- Co2PtCu (P4mm), on the lattice of Co2NiCu: LDA electronic DOS in a window of about ±0.2 eV centered on the Fermi energy 1.047 states/eV per atom, mean Fermi speed 3.126 10⁵ m/s, electron spin polarization in an energy window around EF -25.01 %, maximum atom-resolved spin moment 1.399 μB, M_orb for the most magnetic atomic species 0.046 μB
- ZrGe (Pnma), at 4 gigapascals: OFR2 volume per atom 18.0 Å3/atom
- Co2PtAl4 (R-3m), R-3m chemical order, 50% hetero-pairs: r2SCAN electronic DOS in a window of about ±0.4 eV centered on the Fermi energy 0.444 states/eV per atom, configurational energy relative to the ordered R-3m structure containing 100% unlike pairs -63.54 meV per atom
- BaLi2GeS4 (P-42c): PBEsol energy relative to the ordered I-42m structure 211.6 meV per atom, hole effective mass (harmonic mean over directions) 1.034 m0
- NbSnO4 (Cmmm): PBEsol formation energy from the elements -2.19 eV atom⁻¹
- rhombohedral LaAlO3, +1% biaxial strain parallel to (10-10): PBEsol+D3(BJ) computed bandgap energy 3.74 eV; vs lab value: unstrained LaAlO3 (perovskite, R-3c): band gap = 5.6 eV
- K2NaLaF6 (I4/m): SevenNet-l3i5 (machine-learned potential) volume per atom 18.7 Å3/atom
- Ba3SrTa2O9 (P63/m), at 6 gigapascals: optPBE-vdW volume per atom 15.9 Å3/atom; vs lab value: Ba3SrTa2O9 (P63/m) at ambient pressure: volume = 16.35 Å³/atom (diffraction)
- V4Ni3 (P6/mmm): PBEsol formation energy from the elements -0.21 eV atom⁻¹
- NpPt (Cmcm), +3% biaxial strain in the (001) plane: PBEsol net magnetization 1.97 μ_B/atom
- Hf2Nb5 (I4/mmm): r2SCAN mass per unit volume 10.17 g cm⁻³, average nearest-neighbor distance ⟨dNN⟩ 2.869 Å, a-axis length 3.328 Å, c-axis length 24.22 Å, mean Hf-site bond distance (CN = 8) 3.056 Å
- Nb, -0.8% biaxial strain parallel to (110): HISS+SOC volume per atom 17.9 Å3/atom; vs lab value: unstrained Nb (Im-3m): volume = 18.07 Å³/atom (diffraction)
- MnAuCoGe (F-43m): r2SCAN (remark: doubtful: the cell is unstable against strain in DFT) elastic tensor component C11 115.1 GPa, elastic tensor component C12 121.1 GPa, elastic tensor component C44 45.56 GPa
- Sc5Ag4Al (P4/mmm): PET-OMat-S (machine-learned potential) volume per atom 20.2 Å3/atom
- monoclinic ZrO2 (P21/c), under +1.5% shear between [010] and [100]: LDA (remark: doubtful) hole effective mass (harmonic mean over directions) 2.685 m0
- Co4Ga (I4/m): PBEsol a-axis length 5.546 Å, c-axis length 3.518 Å, mass per unit volume 9.375 g cm⁻³, average nearest-neighbor distance ⟨dNN⟩ 2.433 Å, smallest first-neighbour distance of gallium 2.493 Å, maximum first-shell bond length around gallium 2.494 Å
- Pb7Bi2 (P-31m), -2.4% biaxial strain in the (0001) plane: r²SCAN+SOC (remark: doubtful: the k-mesh, or the interpolation on it, may be too coarse) electronic DOS in a window of about ±0.2 eV centered on the Fermi energy 0.652 states/eV per atom, energy relative to the unstrained structure 5.088 meV per atom, mean in-plane stress σ∥ (positive = tensile) -0.458 GPa
- ordered RbMg0.5Zn0.5F3 (Fm-3m): HSE06 computed bandgap energy 8.09 eV
- RuAu5 (C2/m): r2SCAN formation energy from the elements 0.21 eV atom⁻¹
- ordered TlAlSe0.5S1.5 (C2/m): PET-OMAD-S (machine-learned potential) min. optical phonon freq. at Γ (imag. as negative) -27.48 cm⁻¹
- Al3Se2 (R-3m): PBEsol formation energy from the elements -0.31 eV atom⁻¹
- Ti4CrMoCo2 (P4/mmm): PET-OMat-S (machine-learned potential) G_Hill 58.47 GPa, Hill Young's modulus EH 155.8 GPa, elastic tensor component C11 238.1 GPa, elastic tensor component C12 130.0 GPa, elastic tensor component C13 96.51 GPa, elastic tensor component C33 270.9 GPa
- Bi3Se3O2 (I4/mmm): GAM (remark: doubtful: it includes the strain energy of another functional's geometry) formation energy from the elements -0.56 eV atom⁻¹
- BSe (R-3m), at 1 gigapascals: TASK hole effective mass (harmonic mean over directions) 0.530 m0
- V5C3P2 (R-3m): HSE06 volume per atom 10.3 Å3/atom
- Pt5NiPdSi2 (I-4m2), +1% biaxial strain parallel to (001): rSCAN computed bandgap energy 0.00 eV
- C10H6Se2 (P-1): PBEsol+D3 computed minimum direct energy gap 2.446 eV
- Li8SnPbO8 (Amm2), in the Li8SnGeO8 lattice: DD-RSH-CAM computed minimum direct energy gap 5.395 eV
- Lu2Pt3Pd3 (Pmmm): PBEsol reflectance R at λ = 589 nm 51.65 %, optical constant n at 589 nm 5.052, k at 589 nm 2.274, k at 193 nm 2.005
- SnGe2C4Si (Ama2): GFN1-xTB (tight binding) volume per atom 12.2 Å3/atom
- CuCdAlSe3 (Cm), in the CuCdAlS3 lattice: r2SCAN (remark: doubtful) hole effective mass (harmonic mean over directions) 0.380 m0
- C4F6 (R-3m): SCAN0 computed minimum direct energy gap 8.708 eV